First-principles data

RPBE+SOC run on WMoAl10 (P312) finished: average volume per atom = 15.7 Å³/atom
PBE run on delta-MoN (P6_3mc, #186), -1.2% biaxial strain parallel to (0001) finished: average volume per atom = 10.0 Å³/atom; vs measured: unstrained MoN (P63mc): volume 10.01 Å³/atom (diffraction)
PBE run on intermetallic Nd3Mn4Cu4 (Cmcm, #63) finished: average volume per atom = 19.1 Å³/atom
SevenNet-0 (machine-learned potential) run on intermetallic LiHg2 (P6/mmm, #191) finished: average volume per atom = 23.0 Å³/atom
MACE-MPA-0 (machine-learned potential) run on CoNi3B2 (C2) finished: average volume per atom = 8.8 Å³/atom
PBEsol run on vanadium cobalt nitride (V4Co4N) (Imm2, #44), uniaxial strain ∥ [010]: -3% finished: average volume per atom = 10.7 Å³/atom
MACE-MPA-0 (machine-learned potential) run on cadmium zinc selenide (CdZn4Se5) (I-4m2, #119), uniaxial strain ∥ [001]: -3% finished: average volume per atom = 24.8 Å³/atom
PBEsol run on In4PSb3 (P-4m2, #115) finished: average volume per atom = 32.2 Å³/atom
PBE+D3(BJ) run on ZrMoPBr (Pmm2, #25) finished: average volume per atom = 18.5 Å³/atom
TPSS run on CdHgSeTe (P3m1, #156), -1% biaxial strain parallel to (0001) finished: average volume per atom = 33.0 Å³/atom
LDA run on intermetallic Mn2CoPd (P4/mmm, #123) finished: average volume per atom = 12.3 Å³/atom
r²SCAN run on Ti2SiGe (Pmma), +1% biaxial strain in the (010) plane finished: average volume per atom = 17.7 Å³/atom